Calculations on CoWP (Pnma) (+2% uniaxial strain along [010]) with PW91 yield a mean atomic volume of 12.4 Å³/atom. With vdW-DF-cx, we obtain for sodium silicide (No. 225) an E_form of 0.87 eV per atom. With r²SCAN, we obtain for B2 YZn (Pm-3m) an average DOS within approximately ±0.2 eV of the Fermi level of 0.899 states/eV per atom and a mean carrier speed at the Fermi energy of 3.889 10⁵ m/s. Calculations on Li1 Mg7 (No. 187) (under biaxial strain of -0.5% in the (0001) plane) with GGA-PBEsol yield a computed Eg of 0.00 eV. With r²SCAN+D3(BJ)-ATM, we obtain for Y2Ga2AlInN6 (P1) (P1 order with 71% unlike pairs) a mean atomic volume of 13.6 Å³/atom. With revTPSS, we obtain for B2 In1 S6 Sc1 (No. 148) a mean atomic volume of 19.4 Å³/atom. With HSE, we obtain for cesium bismuthide (No. 225) a computed Eg of 0.98 eV. As measured, it has a band gap of 0.55 eV (β). Calculations on As2 O7 Sn2 (No. 14) with MACE-MPA-0 (machine-learned potential) (remark: without LO-TO splitting) yield a highest optical phonon frequency at Γ of 862 cm-1. With SCAN, we obtain for molybdenum ditelluride (No. 58) (remark: doubtful) an average DOS within approximately ±0.2 eV of the Fermi level of 0.206 states/eV per atom. Calculations on indium arsenide (+0.75% strain applied along the [111] axis) with PET-OMat-S (machine-learned potential) yield a mean atomic volume of 29.8 Å³/atom. Experiment gives unstrained InAs (F-43m) a volume of 27.79 Å³/atom (diffraction). Calculations on Mo1 O9 W2 (No. 65) with GGA-PBE yield a mean atomic volume of 15.2 Å³/atom. Calculations on NbMoRuCo (Pmmm) (+1% biaxial strain in the (100) plane, other dimensions held) with GGA-PBE yield an average DOS within approximately ±0.2 eV of the Fermi level of 1.081 states/eV per atom and a mean carrier speed at the Fermi energy of 4.412 10⁵ m/s. Calculations on Al2 Co2 Pt1 (No. 139) with SevenNet-l3i5 (machine-learned potential) yield a G_Hill of 58.78 GPa, a Young's modulus (Voigt–Reuss–Hill average) of 159.8 GPa, an elastic stiffness c11 of 235.4 GPa, an elastic stiffness c12 of 155.4 GPa, an elastic stiffness c13 of 170.2 GPa and an elastic stiffness c33 of 247.1 GPa. Calculations on Al1 O6 Sc2 Y1 (No. 187) with SevenNet-l3i5 (machine-learned potential) yield a G_Hill of 49.22 GPa, a Young's modulus (Voigt–Reuss–Hill average) of 134.0 GPa, an elastic stiffness c11 of 237.3 GPa, an elastic stiffness c12 of 179.4 GPa, an elastic stiffness c13 of 101.0 GPa and an elastic stiffness c33 of 225.5 GPa. Calculations on zinc silicon nitride (No. 156) with GGA-PBE yield a directional harmonic mean hole mass ⟨1/mh*⟩⁻¹ of 0.582 mₑ, a G_Hill of 91.43 GPa, a Young's modulus (Voigt–Reuss–Hill average) of 231.8 GPa, an elastic stiffness c11 of 299.4 GPa and an elastic stiffness c12 of 113.1 GPa. With PBE+D3(BJ), we obtain for Re1 S1 Se1 (No. 186) (under 1 GPa) an average DOS within approximately ±0.2 eV of the Fermi level of 0.715 states/eV per atom. Calculations on tsumoite (bismuth monotelluride) with PBE+D3 yield a G_Hill of 23.73 GPa, a Young's modulus (Voigt–Reuss–Hill average) of 58.46 GPa, an elastic stiffness c11 of 78.23 GPa, an elastic stiffness c12 of 19.84 GPa, an elastic stiffness c13 of 24.12 GPa and an elastic stiffness c33 of 44.17 GPa. Calculations on Ag1 O4 V2 (No. 141) (moments aligned ferromagnetically) with r²SCAN yield a computed Eg of 0.00 eV. Calculations on Au1 I6 In1 Rb2 (No. 123) (fixed Cs2AuInI6 cell) with GGA-PBE yield an average DOS within approximately ±0.2 eV of the Fermi level of 0.116 states/eV per atom. With MACE-MPA-0+D3(BJ) (machine-learned potential), we obtain for As1 Ga3 O12 P2 (No. 5) a mean atomic volume of 13.4 Å³/atom. With GGA-PBE, we obtain for Ni12 P7 Zr2 (No. 174) an E_form of -0.75 eV per atom. Calculations on Au2Ag3Zn3 (P4mm) with PET-MAD-S 1.6 (machine-learned potential) yield a G_Hill of 24.46 GPa, a Young's modulus (Voigt–Reuss–Hill average) of 67.51 GPa, an elastic stiffness c11 of 119.3 GPa, an elastic stiffness c12 of 80.33 GPa, an elastic stiffness c13 of 85.56 GPa and an elastic stiffness c33 of 103.3 GPa. With GGA-PBE, we obtain for 4H-silicon carbide (No. 186) (input structure in space group P63mc) (remark: doubtful: it includes the strain energy of another functional's geometry) an energy relative to the R3m phase of -0.04 meV atom⁻¹. Calculations on beta-silicon nitride (No. 176) with revPBE+D3(BJ) (remark: doubtful: it includes the strain energy of another functional's geometry) yield an E_form of -1.17 eV per atom. Measurements on it find a formation enthalpy of -828 kJ/mol, or -1.226 eV/atom (powder, 298.15 K, fluorine combustion calorimetry). Calculations on juangodoyite (Na2CuC2O6) (No. 14) with GGA-PBE yield a largest atomic spin magnetic moment of 0.573 μ_B. With GGA-PBE, we obtain for ordered GeSn1.5Si0.5N4 (No. 6) (under biaxial strain of +0.75% in the (100) plane) a mean atomic volume of 14.6 Å³/atom. With PET-OMAD-S (machine-learned potential), we obtain for orthorhombic magnesium silicon nitride (No. 33) (under biaxial strain of +1% in the (010) plane) a strain energy Es of 1.771 meV atom⁻¹ and an avg. in-plane stress (+ = tension) of 2.672 GPa. With GGA-PBE, we obtain for Cr1 Fe3 Ge2 Mn2 (No. 160) a cell parameter a of 4.055 Å and a unit-cell parameter c of 39.79 Å. With r²SCANh, we obtain for Hg2 Mg1 S1 Te2 (No. 156) (remark: doubtful: the run may have ended in a false, metastable or unconverged electronic or spin state) a computed Eg of 0.25 eV. Calculations on niobium phosphide (No. 225) with GGA-PBE yield an average DOS within approximately ±0.2 eV of the Fermi level of 0.754 states/eV per atom. Calculations on Nb1 S8 Sb1 Sr4 (No. 12) with GGA-PBE yield a density of 3.668 g/cm^3, a ⟨dNN⟩ of 2.630 Å, a cell parameter a of 15.85 Å, a length of lattice vector b of 5.027 Å, a unit-cell parameter c of 9.854 Å and a lattice parameter β (conventional cell) of 108.7 °. Calculations on Al2PBi (R3m) with PET-OMat-S (machine-learned potential) yield a mean atomic volume of 26.6 Å³/atom.